Task: estimate the PET-OMat-S (machine-learned potential) result for MnTe (P42/mnm) (remark: not the ground state).
Answer: ΔHf -0.1 eV/atom
As measured, MnTe (P63/mmc) has a formation enthalpy of -109 kJ/mol (at 298 K, from electromotive forces at 300–450 K).

Q: What does r2SCAN give for VHfCN (R3m)?
A: The ΔHf is -1.2 eV/atom.

Task: estimate the PBEsol result for SrCu₃InO₄ (Ama2).
Answer: ΔHf -1.1 eV/atom

Q: What does PBEsol give for SnSi4 (Imm2)?
A: The ΔHf is 0.1 eV/atom.

Task: estimate the PBEsol result for CsCrAs₂S₇ (C2) (remark: not the ground state).
Answer: ΔHf -0.4 eV/atom

Q: What does PBEsol+D3(BJ) give for triclinic rubrene (C₄₂H₂₈) (remark: doubtful: it includes the strain energy of another functional's geometry)?
A: The ΔHf is 0.1 eV/atom.

Q: What does r2SCAN give for NbV₃CN₃ (P3m1)?
A: The ΔHf is -1.0 eV/atom.

Q: What does HSE06 give for ZrMoWN₃ (Imm2) (remark: doubtful: it includes the strain energy of another functional's geometry)?
A: The ΔHf is -0.4 eV/atom.

Q: What does RPA@r2SCAN give for Nb₂CoZn (P4/mmm)?
A: The ΔHf is 0.0 eV/atom.

Task: estimate the PET-MAD-S 1.6 (machine-learned potential) result for Ir₆ZnAl₅ (Cmmm).
Answer: ΔHf -0.9 eV/atom

Task: estimate the vdW-DF-cx result for ZrNbIr₁₀ (C2/m) (remark: doubtful: it includes the strain energy of another functional's geometry).
Answer: ΔHf -0.4 eV/atom

Q: What does PET-OMat-S (machine-learned potential) give for Ag₂Te₂S (C2/m)?
A: The ΔHf is 0.0 eV/atom.

Q: What does PBEsol give for Ba₅Bi₂OSe (P4/mmm)?
A: The ΔHf is -1.6 eV/atom.

Q: What does SOGGA give for PtAg₃ (P6₃/mmc) (input structure: Cmcm, No. 63)?
A: The ΔHf is 0.2 eV/atom.

Q: What does SevenNet-l3i5 (machine-learned potential) give for RbLi₂BrCl₂ (Immm)?
A: The ΔHf is -1.8 eV/atom.

Q: What does PBEsol give for Fe₂Co₃Pt₂Ni (Amm2)?
A: The ΔHf is 0.0 eV/atom.

Q: What does PET-OMat-S (machine-learned potential) give for Cr6NiPt (Pm-3)?
A: The ΔHf is 0.0 eV/atom.

Q: What does r2SCAN give for YCdAl (P63/mmc)?
A: The ΔHf is -0.4 eV/atom.

Task: estimate the PET-OMAD-S (machine-learned potential) result for Ga₄NP₂As (P3m1).
Answer: ΔHf -0.2 eV/atom

Task: estimate the MACE-MPA-0 (machine-learned potential) result for Fe₅Co₄Ni (P4/m).
Answer: ΔHf 0.0 eV/atom

Q: What does MACE-MPA-0 (machine-learned potential) give for Sc₂SnS₄ (Cmcm)?
A: The ΔHf is -1.5 eV/atom.

Q: What does LDA give for Ni₄In₃Sn₃ (P2/c) (remark: doubtful: it includes the strain energy of another functional's geometry)?
A: The ΔHf is -0.1 eV/atom.

Q: What does vdW-DF-cx give for In₃AlAs₂Sb₂ (P-4m2) (remark: doubtful: it includes the strain energy of another functional's geometry)?
A: The ΔHf is -0.1 eV/atom.

Task: estimate the r2SCAN result for Nb₂CoIrSi₂ (P-4m2).
Answer: ΔHf -0.7 eV/atom